At the r²SCAN+U level, LaNiIrO6 in P312, no. 149 shows a calculated band gap of 0.63 eV.
At the r²SCAN+U level, CaMgCoF6 in P-31c, no. 163 shows a calculated band gap of 4.10 eV.
At the r²SCAN level, Al11O15N in P1, no. 1 shows a calculated band gap of 5.05 eV.
At the r²SCAN+U level, orthorhombic perovskite NdTiO3 (remark: 4f levels left out) shows a calculated band gap of 0.99 eV.
According to r²SCAN, MgSO4·H2O in C2/c, no. 15 has a calculated band gap of 6.45 eV.
At the r²SCAN+rVV10 level, TlPbI3 in Cmcm, no. 63 shows a calculated band gap of 2.44 eV. When it is measured, the optical gap is 2.17 eV (at an unstated temperature, by optical absorption, on a single crystal).
According to r²SCAN+U, Sr3MnTi2O9 in P-3m1, no. 164 has a calculated band gap of 2.23 eV.
According to r²SCAN+rVV10, USbSe in P4/nmm, no. 129 has a calculated band gap of 0.00 eV.
At the r²SCAN level, GdBi2O4Br in P4/mmm shows a calculated band gap of 1.76 eV.
According to r²SCAN+rVV10, Fe(C4H4N8)(SCN)2·2H2O in P-1, no. 2 has a calculated band gap of 0.68 eV.
At the r²SCAN+rVV10 level, Ba3SbBO3 in P63/mmc shows a calculated band gap of 1.89 eV.
According to r²SCAN+U, ZnMnSi2O6 in C2/c, no. 15 has a calculated band gap of 2.93 eV.
At the r²SCAN+U level, ScTiO3 in R-3, no. 148 shows a calculated band gap of 1.42 eV.
According to r²SCAN+rVV10, GdOBr in P4/nmm, no. 129 has a calculated band gap of 4.21 eV.
According to r²SCAN+rVV10, Pr2BiN in P4/nmm, no. 129 (remark: 4f levels left out) has a calculated band gap of 0.00 eV.
At the r²SCAN level, Sr2InRuO6 in P21/c shows a calculated band gap of 1.35 eV.